crystal & symmetry & system & functional & remark & result & lab value \\
\hline
CdHg$_2$Te$_4$Zn & P$\bar{4}$m2 & (110) plane strained biaxially by -2% & r2SCAN+rVV10+SOC & - & theoretical E$_g$ 0.18 eV & - \\
Ga3AlP2As2 & Pmm2 & - & r²SCAN & - & formation energy -0.53 eV/atom & - \\
AlNi$_3$ & Fm$\bar{3}$m & - & GGA-PBEsol & - & average DOS within approximately ±0.2 eV of the Fermi level 0.726 states/eV per atom; average Fermi velocity 2.967 10⁵ m/s & - \\
NiAs-type NbS & P6$_3$/mmc & (10$\bar{1}$0) plane strained biaxially by -1.5% & r²SCAN & without LO-TO splitting & highest Γ-point phonon frequency 393 1/cm & - \\
GaCl2I & C2/m & at 3 GPa & rVV10 & - & softest optical mode frequency at q = 0 (negative if unstable) 10.60 1/cm & - \\
TiVNb6 & P4/mmm & - & GGA-PBEsol & - & average DOS within approximately ±0.2 eV of the Fermi level 1.668 states/eV per atom & - \\
C49 HfSi$_2$ & - & +1.5% biaxial strain in (010), no Poisson relaxation & GGA-PBEsol & - & average DOS within approximately ±0.2 eV of the Fermi level 0.255 states/eV per atom; strain-induced change in total energy 8.089 meV per atom; avg. in-plane stress (+ = tension) 5.235 GPa & - \\
HfZrAu2 & P4mm & - & GGA-PBEsol & - & bulk modulus B 151 GPa & - \\
MgPbSnTe$_3$ & Imm2 & - & r2SCAN+SOC & - & formation energy -0.52 eV/atom & - \\
tetragonal perovskite O$_3$RuSr & I4/mcm & - & r2SCAN+SOC & - & average DOS within approximately ±0.2 eV of the Fermi level 0.254 states/eV per atom; largest single-site spin moment (m$_{max}$) 1.422 μB; maximum absolute local orbital moment 0.031 μB & O3RuSr (Pnma): ordered moment 1.4 μB (for Ru, neutron powder diffraction) \\
BaInRh$_2$ & R$\bar{3}$m & - & GGA-PBEsol & - & bulk modulus B 68 GPa & - \\
HfTa$_2$W$_3$ & Cmmm & - & GGA-PBEsol & - & electrical resistivity at 300 K 14.0 micro-ohm cm & - \\
CN$_6$O & Pnma & external pressure of 8 GPa & B3LYP & - & theoretical E$_g$ 4.82 eV & - \\
AlGaI$_6$Sn & R3 & uniaxial strain ∥ [1$\bar{1}$00]: +0.5% & HSE06+D3(BJ) & - & softest optical mode frequency at q = 0 (negative if unstable) 25.14 1/cm & - \\
Ge3SiO8 & P2/m & - & GGA-PBEsol & - & theoretical E$_g$ 2.20 eV & - \\
Ca$_2$H$_2$Se & I4/mmm & lattice fixed to that of Sr$_2$SeH$_2$ & BEEF-vdW & without LO-TO splitting & highest Γ-point phonon frequency 875 1/cm & - \\